DFT results

When tetragonal SnPbO$_2$ [P4/nmm, no. 129] is calculated with rev-vdW-DF2, the volume is 19.3 Å³ per atom.
We ran PET-OMAD-S (machine-learned potential) on an orthorhombic ordered Sn$_{0.5}$Si$_{0.5}$O$_2$(010) slab [Cmmm, no. 65] (16.1 Å film) and found that its surface energy per unit area is 1.30 J m⁻².
We ran PBEsol on an orthorhombic Al$_3$Sb$_2$P(110) slab [Cmc2$_1$, no. 36] (12.5 Å film) and found that its EA is 3.97 eV.
When an orthorhombic PtSn$_4$(001) slab [Ccce, no. 68] (9.8 Å film) is calculated with PBE, the surface energy per unit area is 0.59 J m⁻².
We ran PBE on TiMo2WFe8 [P3m1] (remark: doubtful: it includes the strain energy of another functional's geometry) and found that its mixing enthalpy with respect to P3m1 TiMo$_3$Fe$_8$ and P3m1 TiW$_3$Fe$_8$ is -0.192 meV/atom.
Measurements on BN (P63mc) find a formation enthalpy of -262 kJ/mol (w-BN (wurtzitic), 298 K, derived from measured w-BN to h-BN transformation enthalpy, differential scanning calorimetry). When w-BN is calculated with PBEsol, the E$_{form}$ is -1.37 eV atom⁻¹.
When an orthorhombic TiNbB$_2$(010) slab [Amm2, no. 38] (6.5 Å film) is calculated with PBEsol, the work function Φ is 3.96 eV.
We ran SevenNet-l3i5 (machine-learned potential) on a neutral v$_{O}$ center (site 2 of 2) in rhombohedral ScGaAl$_2$O$_6$ [R3, no. 146] (40-atom cell, from the pure elements) and found that its energy of formation is 5.96 eV.
When a free-standing 2D crystal of monoclinic ordered InSe$_{0.5}$S$_{0.5}$ [Pm, no. 6] (2 layers) is calculated with LDA, the EA is 4.97 eV.
When a free-standing 2D crystal of beta-GaTe (1 layer) is calculated with LDA, the cleaving energy is 0.20 J m⁻².
When Al2NP [R3m] is calculated with PBE, the E$_{form}$ is -0.66 eV atom⁻¹.
We ran LDA on a rhombohedral Ga$_2$NP(11$\bar{2}$0) slab [R3m, no. 160] (3.5 Å film) and found that its EA is 3.63 eV.
Experimentally, CdCO3 (R-3c) has a formation enthalpy of -750.6 kJ/mol (otavite, 298 K). We ran LDA on otavite (CdCO$_3$) [R$\bar{3}$c, no. 167] (remark: doubtful: it includes the strain energy of another functional's geometry) and found that its E$_{form}$ is -1.63 eV atom⁻¹.
When a free-standing 2D crystal of tetradymite-type Sb$_2$SeTe$_2$ [R$\bar{3}$m, no. 166] (1 layer) is calculated with HSE03, the ionization potential is 5.07 eV.
When a sheet of W3S4Se2 [Cm] (2 layers) is calculated with HSE06@PBE (remark: doubtful), the ionization potential is 4.81 eV.
Experimentally, YMn6Sn4Ge2 (P6/mmm) has a saturation moment per atom of 0.9846 μB (hexagonal, Ge on 2c, single crystal, 1.8 K, DC magnetization). We ran PBEsol on YMn6Sn4Ge2 [P6/mmm, No. 191] and found that its net magnetization is 0.94 μB/atom.